| Crystal | Symmetry | Case | measured | Theory | Remark | Magnetization M [μB per atom] |
|---|---|---|---|---|---|---|
| Mg2Sc2MoWO8 | C2/m | - | - | r2SCAN | not the ground state; doubtful: a reported test of magnetic order or of stability may not show what is said of it | 0.00 |
| MoRu3Co2 | P-6m2 | - | - | rMS-RPBEl | - | 0.48 |
| NbNiSi2 | P4/nmm, tetragonal | - | - | HSE12s | - | 0.24 |
| NaDyS2 | R-3m, rhombohedral | +2% biaxial (11-20) strain at constant perpendicular cell length | - | PBEsol | - | 1.25 |
| MgVI3Br | C2/m | - | - | r²SCAN+D3(BJ) | - | 0.50 |
| Ta10CoIr | C2/m | - | - | HSE06 | - | 0.05 |
| MnCo3 | Pm-3m, cubic | - | Co0.75Mn0.25 (alloy, Fm-3m): saturation moment per atom = 0.5 μB (magnetisation) | LDA | - | 0.38 |
| SnGeMoSiO6 | R3, rhombohedral | - | - | PBEsol+SOC | - | 0.20 |
| AgMnInS3 | P1, triclinic | biaxially strained by +1% in the (001) plane | - | HSE06 | - | 0.00 |
| CoPdNi4 | Cmmm, orthorhombic | biaxially strained by +2.25% in the (001) plane | - | r²SCAN+rVV10 | - | 0.89 |
| CoCu8 | I4/mmm, tetragonal | in the unit cell of CoNi8 | - | HISS | - | 0.21 |
| Nd3SiN | Pm-3m, cubic | - | - | HSE06 | doubtful: the cell isn't fully relaxed | 2.07 |
| MnIrGa | I4mm, tetragonal | in the unit cell of MnCoGa | - | OFR2 | - | 1.03 |
| PdCo8 | I4/mmm, tetragonal | biaxially strained by +1% in the (001) plane | - | HSEsol | doubtful: the cells may be in different spin or electronic states, so their differences needn't come from the stated change | 1.76 |
| KRuF6 | P312, trigonal | - | - | HLE17 | - | 0.38 |
| Ca2MnO3 | Immm, orthorhombic | - | - | PBEsol+SOC | - | 0.54 |